First-principles data

We ran r2SCAN meta-GGA on Zr$_2$Ge$_3$SiN$_8$ (R3m, no. 160) and found that its a-axis lattice constant is 5.941 Å and its unit-cell parameter c is 15.75 Å.
When a silicon-on-bismuth substitution in BiZnSrF (P4/nmm, no. 129) (1/8 substitution) is calculated with r2SCAN meta-GGA, the a-axis lattice constant is 4.312 Å, the unit-cell parameter c is 9.618 Å, the avg. dopant–NN distance (4 neighbors) is 2.486 Å and the change in average atomic volume is -1.851 %.
When a lead-on-arsenic substitution in Pd$_4$ScAs$_2$ (P4$_2$/mnm, no. 136) (1/8 substitution) is calculated with r2SCAN meta-GGA, the a-axis lattice constant is 7.682 Å, the unit-cell parameter c is 4.047 Å, the avg. dopant–NN distance (6 neighbors) is 2.717 Å and the change in average atomic volume is 2.454 %.
We ran r2SCAN meta-GGA on BaI$_4$ (P$\bar{1}$, no. 2) and found that its a-axis lattice constant is 6.427 Å, its b lattice parameter is 8.923 Å, its unit-cell parameter c is 9.388 Å, its density ρ is 4.454 g/cm³, its average nearest-neighbour interatomic distance is 3.152 Å and its smallest interatomic separation is 2.896 Å.
When hexagonal diamond Si (P63/mmc) is calculated with r2SCAN meta-GGA, the a-axis lattice constant is 3.835 Å and the unit-cell parameter c is 6.337 Å. Experimentally, Si (P63/mmc) has a = 3.8, c = 6.28 Å (δ-Si, α-La type, decompressed from β-Si).
We ran r2SCAN meta-GGA on a cobalt-on-magnesium substitution in Al$_2$MgO$_4$ spinel (Fd$\bar{3}$m, no. 227) (1/8 substitution) and found that its a-axis lattice constant is 8.086 Å, its avg. dopant–NN distance (4 neighbors) is 1.951 Å and its change in average atomic volume is 0.043 %.
When an aluminum-on-gallium substitution (2-fold site) in Ga$_5$Co (I4/mcm, no. 140) (1/20 substitution) is calculated with r2SCAN meta-GGA, the a-axis lattice constant is 6.341 Å, the unit-cell parameter c is 9.255 Å, the avg. dopant–NN distance (2 neighbors) is 2.314 Å and the change in average atomic volume is -0.440 %.
We ran r2SCAN meta-GGA on a nickel-on-indium substitution in thortveitite-type In$_2$Ge$_2$O$_7$ (C2/m, no. 12) (1/6 substitution) and found that its a-axis lattice constant is 6.596 Å, its b lattice parameter is 8.775 Å, its unit-cell parameter c is 4.907 Å, its avg. dopant–NN distance (6 neighbors) is 2.018 Å and its change in average atomic volume is -2.648 %.
When a niobium-on-titanium substitution in GaZn$_2$Ir$_4$Ti (P4/mmm, no. 123) (1/4 substitution) is calculated with r2SCAN meta-GGA, the a-axis lattice constant is 4.273 Å, the unit-cell parameter c is 6.103 Å, the avg. dopant–NN distance (8 neighbors) is 2.656 Å and the change in average atomic volume is 0.773 %.
When Pd$_2$MgAs (Pnma, no. 62) is calculated with r2SCAN meta-GGA, the a-axis lattice constant is 6.660 Å, the b lattice parameter is 7.120 Å, the unit-cell parameter c is 5.616 Å, the density ρ is 7.784 g/cm³, the average nearest-neighbour interatomic distance is 2.559 Å and the smallest interatomic separation is 2.465 Å.
When GaBa$_2$Te$_4$ (P2$_1$/m, no. 11) is calculated with r2SCAN meta-GGA, the a-axis lattice constant is 8.190 Å, the b lattice parameter is 6.769 Å and the unit-cell parameter c is 9.895 Å.
We ran r2SCAN+D3(BJ) on VS$_2$N$_3$Cl$_2$ (P$\bar{1}$, no. 2) and found that its a-axis lattice constant is 5.641 Å, its b lattice parameter is 6.899 Å and its unit-cell parameter c is 7.709 Å. Experiment gives it a = 5.713, b = 6.957, c = 7.729 Å (single crystal, single-crystal X-ray diffraction, on the paper's own axes).
When a gold-on-cobalt substitution (site 1 of 5) in Co$_5$Fe$_3$ (P3m1, no. 156) (Au doping level: 20%) is calculated with r2SCAN meta-GGA, the a-axis lattice constant is 2.636 Å, the unit-cell parameter c is 16.42 Å, the avg. dopant–NN distance (12 neighbors) is 2.719 Å and the change in average atomic volume is 10.13 %.
When Al substituting for Ni in LaNiSb2 (P4/nmm) (25% Al) is calculated with r2SCAN meta-GGA, the a-axis lattice constant is 4.388 Å, the unit-cell parameter c is 10.37 Å, the avg. dopant–NN distance (4 neighbors) is 2.685 Å and the change in average atomic volume is 1.190 %.
We ran r2SCAN meta-GGA on a titanium-on-zirconium substitution (site 3 of 4) in Zr$_4$HfC$_2$N$_3$ (I4mm, no. 107) (1/20 substitution) and found that its a-axis lattice constant is 3.256 Å, its unit-cell parameter c is 23.12 Å, its avg. dopant–NN distance (6 neighbors) is 2.266 Å and its change in average atomic volume is -0.847 %.
When Hg$_3$Cd$_3$S$_4$Se$_2$ (P3m1, no. 156) is calculated with r2SCAN meta-GGA, the a-axis lattice constant is 4.242 Å and the unit-cell parameter c is 20.76 Å.
When a carbon-on-nitrogen substitution (next to 1 B) in Ni$_2$YLa$_2$B$_2$N$_3$ (I4/mmm, no. 139) (1/15 substitution) is calculated with r2SCAN meta-GGA, the a-axis lattice constant is 3.692 Å, the unit-cell parameter c is 19.70 Å, the mean shortest interatomic distance from the doping site is 1.500 Å and the change in average atomic volume is 0.525 %.
When a zinc-on-aluminum substitution in Al$_2$Ca$_2$Se$_5$ (P$\bar{3}$m1, no. 164) (1/8 substitution) is calculated with r2SCAN+D3(BJ), the a-axis lattice constant is 3.990 Å, the unit-cell parameter c is 16.69 Å, the avg. dopant–NN distance (4 neighbors) is 2.487 Å and the change in average atomic volume is -0.287 %.
We ran DFT (PBEsol) on a scandium-on-vanadium substitution (3-fold site) in V$_2$Ba$_3$O$_3$S$_4$ (P6$_3$, no. 173) (1/4 substitution) and found that its a-axis lattice constant is 10.11 Å, its unit-cell parameter c is 5.909 Å, its avg. dopant–NN distance (3 neighbors) is 1.944 Å and its change in average atomic volume is 2.146 %.
We ran DFT (PBEsol) on Sc substituting for Y in Y3MnAl3Si2 (P-62m) (1 in 9) (remark: not the ground state) and found that its a-axis lattice constant is 6.796 Å, its unit-cell parameter c is 4.156 Å, its avg. dopant–NN distance (15 neighbors) is 3.160 Å and its change in average atomic volume is -1.265 %.
When Ge substituting for Al (site 4 of 5) in TiCuAl5 (R3m) (1 in 20) is calculated with r2SCAN meta-GGA, the a-axis lattice constant is 2.815 Å, the unit-cell parameter c is 47.36 Å, the avg. dopant–NN distance (12 neighbors) is 2.836 Å and the change in average atomic volume is 0.232 %.
We ran r2SCAN meta-GGA on Zn$_3$Au$_2$Ni$_3$ (P$\bar{4}$m2, no. 115) and found that its a-axis lattice constant is 3.753 Å and its unit-cell parameter c is 7.529 Å.
When La3GaO (C2/m) is calculated with r2SCAN meta-GGA, the a-axis lattice constant is 13.79 Å, the b lattice parameter is 4.420 Å, the unit-cell parameter c is 9.682 Å, the density ρ is 5.725 g/cm³, the average nearest-neighbour interatomic distance is 2.618 Å and the conventional unit-cell parameter β is 98.90 °.
When a tellurium-on-bromine substitution in CoSrO$_2$Br (Cmcm, no. 63) (1/6 substitution) is calculated with r2SCAN meta-GGA, the a-axis lattice constant is 5.678 Å, the b lattice parameter is 12.77 Å, the unit-cell parameter c is 5.340 Å, the avg. dopant–NN distance (5 neighbors) is 3.137 Å and the change in average atomic volume is 0.130 %.